crystal	symmetry	case	functional	remark	maximum zone-center phonon frequency (no LO-TO splitting) [cm⁻¹]	lab value
Ti3TaGe2	P-3m1	-	PET-MAD-S 1.6 (machine-learned potential)	without LO-TO splitting	305	-
Ga4NAs2P	I-42m	-	r2SCAN	without LO-TO splitting	522	-
aluminium arsenide	-	+2% biaxial strain parallel to (111)	PBEsol	without LO-TO splitting	347	unstrained AlAs (zinc blende, F-43m): highest zone-centre phonon 363 cm⁻¹ (Raman)
ScAgSe2	I-42d	fixed AgInSe2 cell	PET-MAD-S 1.6 (machine-learned potential)	without LO-TO splitting	263	-
Ir5Ta	Cmmm	-0.75% biaxial strain parallel to (001)	r2SCAN	without LO-TO splitting	214	-
SnZn2SiN4	I-4	-	r²SCAN+D3(BJ)	without LO-TO splitting	807	-
wolframite-type zinc molybdenum oxide	-	-1.5% biaxial strain parallel to (100)	HSE06	without LO-TO splitting	921	unstrained ZnMoO4 (P2/c): highest zone-centre phonon 878 cm⁻¹ (powder, FT-Raman)
NiAs-type magnesium telluride	-	+3% [1-100]/[11-20] shear strain	PBEsol	without LO-TO splitting	306	-
chalcopyrite CuInS2	I-42d	-2% biaxial strain in the (100) plane	r2SCAN	without LO-TO splitting	325	unstrained CuInS2 (I-42d): highest zone-centre phonon 328 cm⁻¹ (infrared spectroscopy)
RhPtFeGe	F-43m	-	r2SCAN	without LO-TO splitting	205	-
Al5In2P3As4	R3m	-	PET-OMAD-S (machine-learned potential)	without LO-TO splitting	436	-
VRbTe3	C222_1	fixed CsVTe3 cell	PBEsol	without LO-TO splitting	305	-
In5RuLa	P4/mmm	-	HSE06	without LO-TO splitting	192	-
HfPd5	Cmmm	-	HSE06	without LO-TO splitting	201	-
NiTaSi	F-43m	+2% biaxial strain parallel to (001)	HSE06	without LO-TO splitting	326	-
Ge4SnTe5	Immm	-	PET-OMAD-S (machine-learned potential)	without LO-TO splitting	143	-
NiAs-type SnPt	-	-	HSE06	without LO-TO splitting	192	-
TaRu2	P63/mmc	-	PBEsol	without LO-TO splitting	257	-
γ-GaSe	R3m	-	LDA	without LO-TO splitting	316	highest zone-centre phonon 307.4 cm⁻¹ (γ, single crystal, 298 K, A1 mode, Raman scattering)
TaTlBa2O6	Fm-3m	+0.8% [001] uniaxial strain	PET-OMat-S (machine-learned potential)	without LO-TO splitting	764	-
HgAg2SiSe3Te	Cm	-	PBEsol	without LO-TO splitting	391	-
L12 PtFe3	Pm-3m	(110) in-plane biaxial strain of +2.4%, no out-of-plane cell relaxation	r2SCAN	without LO-TO splitting	254	-
hcp metallic silver	P6_3/mmc	+2% biaxial strain parallel to (11-20)	HSE06	without LO-TO splitting	147	-
barium metasilicate	P2_12_12_1	-	PBEsol	without LO-TO splitting	1007	-